Ba₂CaRuO₆ (barium calcium ruthenium oxide) (I4/m) by SevenNet-l3i5 (machine-learned potential) (remark: not the ground state) -> K0 110 GPa
TiCoGe (titanium cobalt germanide) (P6̄2m), +1.2% biaxial strain in the (0001) plane by r2SCAN meta-GGA (remark: doubtful: the result may have an error that comes from the set-up or the analysis) -> frequency of the lowest Γ-point optical mode (negative values denote imaginary frequencies) -203.0 cm⁻¹
defect chalcopyrite manganese gallium selenide, -3.6% biaxial strain in the (001) plane by HSE06 hybrid DFT -> frequency of the lowest Γ-point optical mode (negative values denote imaginary frequencies) 72.96 cm⁻¹
Ru-Mn-Ga compound Ru₂MnGa (Fm3̄m), on the lattice of Co2MnGa by GGA-PBEsol -> frequency of the lowest Γ-point optical mode (negative values denote imaginary frequencies) 294.4 cm⁻¹
Mg2STe (R3m), +3% biaxial strain in the (0001) plane by PET-MAD-S 1.6 (machine-learned potential) -> ΔE vs. the undeformed cell 12.38 meV per atom, average in-plane stress (tensile positive) 2.229 GPa
NaAg4Cl5 (I4/mmm), +1.5% uniaxial strain along [001], other dimensions held by HSE06 hybrid DFT (remark: without LO-TO splitting) -> maximum zone-center phonon frequency (no LO-TO splitting) 181 cm⁻¹
La-Co-Rh-Ni compound La₂Co₂RhNi (C2/m) by r2SCAN meta-GGA (remark: doubtful: it relaxed to a cell whose proportions differ from the given one's by over 8%) -> calculated VBM–CBM gap 0.00 eV
Cs₂CdS₂ (cesium cadmium sulfide) (Ibam), +1.6% biaxial strain in the (010) plane, other dimensions held by r2SCAN meta-GGA -> average distance from each atom to its closest neighbor 2.990 Å, shortest Cs–neighbor distance in the first coordination shell 3.579 Å, longest center-to-vertex distance in the Cs coordination polyhedron 4.227 Å
Fe-Pd-Pt compound FePdPt₂ (P4/mmm), +1.5% uniaxial strain along [110], other dimensions held by r2SCAN meta-GGA -> average distance from each atom to its closest neighbor 2.748 Å, shortest Fe–neighbor distance in the first coordination shell 2.748 Å, longest center-to-vertex distance in the Fe coordination polyhedron 2.789 Å
Ba₃Lu₄O₉ (barium lutetium oxide) (R32), -2% biaxial strain in the (0001) plane by GGA-PBEsol -> average in-plane stress (tensile positive) -5.455 GPa
Ga₄NAs₃ (Amm2) by r2SCAN meta-GGA -> DOS within ~0.2 eV of EF 0.099 states/eV per atom
Cr-Ru compound CrRu (Pm3̄m) by r2SCAN meta-GGA -> net magnetization 1.07 μB per atom
Ti₄NbMo₃N₄ (titanium niobium molybdenum nitride) (I4mm) by r2SCAN meta-GGA (remark: doubtful: the cells may differ in a second way, such as a distortion that only some of them made, so their differences needn't come from the stated change) -> formation energy referenced to the P4/nmm phases of TiMoN and TiNbN 25.36 meV per atom
PtS₂Cl₆ (P1̄) by r²SCAN+D3(BJ) -> longest center-to-vertex distance in the Pt coordination polyhedron 2.312 Å
MgMnPt₄Au₂N₂ (I4/mmm), on the lattice of MgMnNi4Au2N2 by HSE06 hybrid DFT -> net magnetization 0.38 μB per atom
Cs₃ClI₂ (P3̄m1) by GGA-PBEsol (remark: without LO-TO splitting) -> maximum zone-center phonon frequency (no LO-TO splitting) 110 cm⁻¹
ordered ZrS₁.₂₅Se₀.₇₅ (Pm) by HSE06+D3(BJ) -> calculated direct band gap 1.073 eV, directional harmonic mean hole mass ⟨1/mh*⟩⁻¹ 0.506 m0
PbSnSSe (R3m) by GLLB-SC (remark: doubtful: the gap is so narrow that the bands may be inverted) -> directional harmonic mean hole mass ⟨1/mh*⟩⁻¹ 0.084 m0
Sr2PbO4 (P21/m) by r²SCAN+rVV10 -> conduction-band effective mass 0.51 m0
Ga₂Se₂Te (I4₁md) by r2SCAN meta-GGA -> lattice parameter a 7.342 Å, unit-cell parameter c 10.82 Å, theoretical density 4.838 g/cm^3, average distance from each atom to its closest neighbor 2.453 Å, shortest Se–neighbor distance in the first coordination shell 2.425 Å, longest center-to-vertex distance in the Se coordination polyhedron 2.474 Å [measured: a = 7.261, c = 10.72 Å (diffraction)]
Ba₂TlNbO₆ (barium thallium niobium oxide) (Fm3̄m) by GGA-PBEsol -> frequency of the lowest Γ-point optical mode (negative values denote imaginary frequencies) -113.4 cm⁻¹, mean high-frequency relative permittivity 5.519, n∞ (orientational average) 2.349, optical birefringence (extraordinary minus ordinary) 0.000
BeZnSeTe (R3m) by DFT-LDA (remark: doubtful: it includes the strain energy of another functional's geometry) -> formation energy from the elements -0.54 eV/atom
gamma-magnesium orthosilicate, +3% uniaxial strain along [111] by r2SCAN meta-GGA -> atomic volume 9.5 Å³ per atom [measured: unstrained Mg2SiO4 (Fd-3m): volume = 9.36 Å³/atom (diffraction)]
ordered In₀.₆Ga₀.₄P (R3m) by GGA-PBEsol -> second-order elastic constant C13 39.85 GPa, second-order elastic constant C33 143.8 GPa, second-order elastic constant C44 33.45 GPa, Hill-averaged Poisson ratio 0.276, Vickers hardness predicted by an empirical model 5.702 GPa, longitudinal wave velocity of the polycrystalline aggregate 5.176 km/s